First-principles data

Crystal & Space group & System & Functional & Remark & Result & observed \\
\hline
LiSc4Se5 & I4/m, #87 & - & DFT (r2SCAN) & - & ΔHf -1.84 eV/atom & - \\
AgHg2GaSe4 & I-42m, #121 & - & r²SCAN+rVV10 & - & mean atomic volume 26.7 A^3/atom & - \\
NbPd6Al & P4/mmm & - & DFT (r2SCAN) & - & bulk modulus K 198 GPa & - \\
Ca2TiWO6 & P21/c, #14 & - & r²SCANh & - & calculated energy band gap 0.57 eV & - \\
K2MgCl4 & I4/mmm & - & r²SCAN+rVV10 & - & density ρ 2.18 g/cm^3; energy relative to competing phases 14 meV/atom; cohesive energy Ec 3.55 eV/atom & - \\
Sr4Pd5Zn3 & P-6m2 & - & DFT (r2SCAN) & - & rigidity modulus 22 GPa; Young's modulus 59 GPa & - \\
NiOsSb6 (10-1) surface & C2/m, #12 & spin polarization neglected & r²SCAN+rVV10 & - & specific surface energy 1.03 J m⁻² & - \\
LiAg2Al & Fm-3m, #225 & - & r²SCAN+rVV10 & - & density ρ 6.77 g/cm^3; energy relative to competing phases -30 meV/atom; cohesive energy Ec 3.13 eV/atom; DOS at the Fermi level 0.26 per eV per atom & - \\
AgSn4 & Ccce, #68 & - & DFT (r2SCAN) & - & density ρ 7.54 g/cm^3; energy relative to competing phases 150 meV/atom; cohesive energy Ec 3.03 eV/atom; DOS at the Fermi level 0.45 per eV per atom & - \\
ZnGeAsP & Cc, #9 & - & r²SCAN+rVV10 & - & calculated energy band gap 1.16 eV & - \\
L10 MnPd & P4/mmm, #123 & - & DFT (r2SCAN) & - & maximum local magnetic moment 4.13 Bohr magnetons; saturation magnetisation μ_0M_s 0.00 T; spin polarization ratio at the Fermi energy (absolute value) 0.00 %; FM stabilisation energy against the most favourable competing order -160 meV per magnetic atom & MnPd (CuAuI type, P4/mmm): ordered moment = 4.4 μB (for Mn, 298 K, neutron diffraction) \\
MgNiMn3O8 & R-3m, #166 & ion: O, by: vacancy, directions: 1 & a search for hops corrected in HSE06 (with a learned potential, which alone relaxed some or all structures) & - & activation energy for oxygen migration by the vacancy mechanism along the most favourable path, calculated with HSE06 2.78 eV & - \\
IrSb2 & P21/c, #14 & start: r²SCAN & GW (G0W0@r²SCAN) & - & calculated energy band gap 0.81 eV & band gap = 0.98 eV (polycrystal, from high-temperature transport measurements) \\
MgHg2Se3 & Imm2 & - & r²SCAN+rVV10 & - & Eb (hydrogenic donor) 3.6 meV; aB* of a hydrogen-like donor 125.0 Å; effective static dielectric constant seen by a point charge 15.8 & - \\
SrGe7N10 & Pc, #7 & - & r²SCAN+rVV10 & - & magnetic moment 0.00 μ_B/atom & - \\
Sr6Cu3N5 & P42mc, #105 & - & DFT (r2SCAN) & - & magnetic moment 0.00 μ_B/atom & - \\
Gd3Sc5O12 & Ia-3d, #230 & - & DFT (r2SCAN) & - & ΔHf -3.72 eV/atom & - \\
antiperovskite Pr3InN & Pm-3m & (100) surface & DFT (r2SCAN) & - & specific surface energy 0.99 J m⁻² & - \\
ZnMnGe2O6 & R3 & - & hybrid DFT (HSE06) & - & ΔHf -1.74 eV/atom & - \\
CaPd2Al3 & P6/mmm & (30-31) surface & DFT (r2SCAN) & - & specific surface energy 1.30 J m⁻² & - \\
K2AgP & Cmcm, #63 & - & DFT (r2SCAN) & - & density ρ 3.20 g/cm^3; energy relative to competing phases -42 meV/atom & - \\
ZrSBr & Pmmn & - & r²SCAN+rVV10 & - & bulk modulus K 38 GPa & - \\
LaGdC4 & Cmmm & - & DFT (r2SCAN) & - & maximum local magnetic moment 6.96 Bohr magnetons; saturation magnetisation μ_0M_s 0.00 T; spin polarization ratio at the Fermi energy (absolute value) 0.00 %; FM stabilisation energy against the most favourable competing order -15 meV per magnetic atom & - \\
YCoGa & Pnma, #62 & - & DFT-PBEsol & - & Wulff-averaged surface energy 1.445 J m⁻²; surface area fraction of the dominant form on the equilibrium crystal shape 40 %; flatness of the crystal's equilibrium form 1; particle elongation (Gibbs–Wulff construction) 1.21; Wulff crystal sphericity 0.93; formation energy of a 5 nm nanoparticle -0.327 eV/atom & - \\
LiScSi2O6 & C2/c, #15 & - & DD-r²SCANH & - & DD-r2SCANH minimum direct gap minus fundamental gap 0.14 eV & - \\
Ti4CN & R-3m & - & DFT (r2SCAN) & - & ΔHf -1.04 eV/atom & - \\
stannite Cu2ZnSiTe4 & I-42m, #121 & Mn interstitial & the study of a defect (r²SCAN+rVV10, against HSE06's band edges) & - & formation energy of the defect with the Fermi level at mid-gap, under growth conditions that favour it 1.94 eV; interstitial formation energy at mid-gap (elemental reference) 0.94 eV & - \\
Pt7Ge(SO4)8 (102) surface & P-1, #2 & - & DFT (r2SCAN) & perhaps lowered by a distortion & specific surface energy 0.46 J m⁻² & - \\
CaZrV2O8 & I-4m2, #119 & - & hybrid DFT (HSE06) & - & calculated energy band gap 3.98 eV & - \\
LaZnSbO & P4/nmm & neutral O vacancy & DFT (r2SCAN) & - & net magnetic moment of the vacancy supercell relative to the pristine supercell 0.13 Bohr magnetons & - \\
LiPt3B (10-10) surface & P-62m, #189 & - & DFT (r2SCAN) & - & specific surface energy 1.71 J m⁻² & - \\
Cr3Ir7 (100) surface & Amm2, #38 & - & DFT (r2SCAN) & - & specific surface energy 2.48 J m⁻² & - \\